Sm2Fe2O3Se2 (I4/mmm): calculated and measured properties

### Lattice constant a
| source | value | notes |
|---|---|---|
| PBEsol | 3.906 Å | calculated |
| expt. | 3.998 Å | - |